First-principles data

HISS+SOC gives As1 N1 V2 [No. 194] (remark: doubtful: it relaxed to a cell whose proportions differ from the given one's by over 8%) a volume of 11 Å³/atom.

r2SCAN gives YAlO3 [Pnma] (at 3 GPa) a lowest optical phonon at the zone centre (negative if imaginary) of 133.4 cm⁻¹, a mean electronic relative permittivity of 3.847 and a long-wavelength refractive index (mean over directions) of 1.961. Experiment gives YAlO3 (Pnma) at ambient pressure a refractive index of 1.95 (298 K, Ce-activated). Experiment gives YAlO3 (orthorhombic distorted perovskite (Pbnm), Pnma) at ambient pressure an electronic permittivity of 3.625 (single crystal, along b, 300 K, spectroscopic ellipsometry).

PBEsol predicts that Cd1 Hg1 S4 Zn2 [No. 111] has a hole mass (harmonic mean over directions) of 0.247 m_e, a shear modulus (Hill average) of 23.83 GPa, a Young's modulus (Hill average) of 64.13 GPa, an elastic constant C11 of 86.33 GPa and an elastic constant C12 of 58.64 GPa.

HSE06 predicts that Ge3 S1 Se1 Te4 [No. 156] (at the lattice parameters of Hf₃SSeTe₄) has a density of states within about 0.2 eV of the Fermi level of 0.556 states/eV per atom.

PBEsol gives Ag1 Al3 Ca3 Sn2 [No. 189] a formation energy of -0.5 eV/atom.

N12 predicts that Sb1 Sc1 [No. 194] (under 2 GPa pressure) has a volume of 24 Å³/atom. In experiments on Sb1 Sc1 (Fm-3m) at ambient pressure, the volume is 25.14 Å³/atom (diffraction).

r2SCAN predicts that In5As3Sb2 [I-4m2] (remark: without LO-TO splitting) has a highest zone-center phonon frequency of 212 cm-1.

HISS gives Ag2 Hg1 S4 Si1 [No. 121] a calculated band gap of 2.0 eV.

LDA predicts that Al1 Se1 [No. 225] (remark: without LO-TO splitting) has a highest zone-center phonon frequency of 152 cm-1.

r2SCAN predicts that Al1 Co5 [No. 38] has a lattice constant a of 4.107 Å, a lattice constant b of 7.488 Å, a lattice constant c of 4.328 Å, a density of 8.026 g/cm³, a mean distance to the nearest neighbour of 2.495 Å and a mean distance from Al to its 12 nearest neighbours of 2.504 Å.

LDA (VWN) predicts that Ga1 Ni1 Pt2 [No. 123] (applied [001]–[100] shear of +2.25%) has a density of states within about 0.2 eV of the Fermi level of 0.951 states/eV per atom, a mean Fermi velocity of 2.710 10⁵ m/s and a largest spin moment on one atom of 0.000 μB.

PET-OMAD-S (machine-learned potential) predicts that Lu5 O12 W1 Y1 [No. 1] has a highest zone-centre vibration of the computed cell of 770.1 cm⁻¹ and an energy of mixing from Y6WO12 and Lu6WO12 in the R-3 structure of 2.870 meV/atom.

PBEsol predicts that BaY2O2 [I4/mmm] has a resistivity times mean free path, ρλ (in the basal plane) of 30.56 10⁻¹⁶ Ω m², a resistivity times mean free path, ρλ (along c) of 61.24 10⁻¹⁶ Ω m² and a Poisson's ratio (Hill average) of 0.275.

SevenNet-0 (machine-learned potential) gives Cs1 F6 Li1 Pt1 [No. 149] (remark: without LO-TO splitting) a highest zone-center phonon frequency of 560 cm-1.

HSE06+D3 predicts that HfPtS4 [P-3m1] (+2% biaxial strain in the (0001) plane) has a calculated band gap of 1.5 eV.

PET-MAD-S 1.6+D3(BJ) (machine-learned potential) gives Ga7P2Sb5 [R3m] (remark: metallic, and in good metals electrons carry most of the heat; the lattice part leaves out scattering by electrons, so may be too high) a lowest optical phonon at the zone centre (negative if imaginary) of 29.94 cm⁻¹, a mean lattice thermal conductivity at 300 K of 17.91 W/(m K), a lattice thermal conductivity across the c axis at 300 K of 19.27 W/(m K), a lattice thermal conductivity along the c axis at 300 K of 15.19 W/(m K) and a mean lattice thermal conductivity at 300 K with a single isotope of each element of 18.26 W/(m K).

r2SCAN+SOC predicts that gamma'-MoC [P63/mmc] has a volume of 10 Å³/atom.

SCAN+rVV10 gives Si8 Ta3 Ti1 [No. 21] a formation energy of -0.4 eV/atom.

r2SCAN+SOC predicts that TiSi4TaC6 [P3m1] (+2.4% biaxial strain in the (10-10) plane) has a volume of 12 Å³/atom.

HSE06 gives Pb4 S2 Se1 Te1 [No. 119] (under 0.5 GPa pressure) a calculated smallest direct gap of 0.515 eV.

HSEsol gives Cu2 Ti3 [No. 139] (under 4 GPa pressure) a density of states within about 0.2 eV of the Fermi level of 0.725 states/eV per atom.

HSE06 predicts that C1 Ga2 N1 Zr4 [No. 164] (remark: doubtful: the average over energy may be far from the value at the Fermi level itself, and can even change the other way) has a density of states within about 0.2 eV of the Fermi level of 0.275 states/eV per atom.

PBEsol gives YScPd2 [Fm-3m] (remark: doubtful: two programs disagree under PBEsol) an electron-phonon coupling constant λ of 0.401.

PBEsol gives Al2 As3 In4 P3 [No. 156] (remark: doubtful) a mean electronic relative permittivity of 10.96, a mean lattice thermal conductivity at 300 K of 18.89 W/(m K), a lattice thermal conductivity across the c axis at 300 K of 21.89 W/(m K), a lattice thermal conductivity along the c axis at 300 K of 12.90 W/(m K), a mean lattice thermal conductivity at 300 K with a single isotope of each element of 18.93 W/(m K) and a long-wavelength refractive index (mean over directions) of 3.311.

r2SCAN predicts that As1 Fe4 P1 [No. 74] (remark: not the ground state; doubtful) has a highest zone-centre vibration of the computed cell of 333.6 cm⁻¹.

PBEsol predicts that VTiCN [P4/nmm] has a volume of 9 Å³/atom.

HSE06 predicts that InBi [P63mc] (remark: doubtful: it includes the strain energy of another functional's geometry) has an energy relative to the P4/nmm structure of -26.87 meV/atom.

TASK gives SrCaRuH6 [F-43m] a mean electron effective mass of 0.70 m_e.

optB88-vdW predicts that Co8 Pd1 [No. 139] (remark: doubtful: it includes the strain energy of another functional's geometry) has a formation energy of 0.0 eV/atom.

r2SCAN+SOC predicts that YTaAs [I4/mmm] (+2.25% biaxial strain in the (001) plane) has a volume of 21 Å³/atom.

MS-B86bl predicts that Al1 B1 Ta1 Ti2 [No. 123] has a volume of 16 Å³/atom.

PET-OMAD-S (machine-learned potential) predicts that Ge1 O8 Si1 Zr2 [No. 119] has a shear modulus (Hill average) of 89.32 GPa, a Young's modulus (Hill average) of 234.0 GPa, a highest zone-centre vibration of the computed cell of 950.0 cm⁻¹, an energy of mixing from ZrSiO4 and ZrGeO4 in the I41/amd structure of 5.696 meV/atom, a Poisson's ratio (Hill average) of 0.310 and a longitudinal speed of sound in a polycrystal of 8.027 km/s.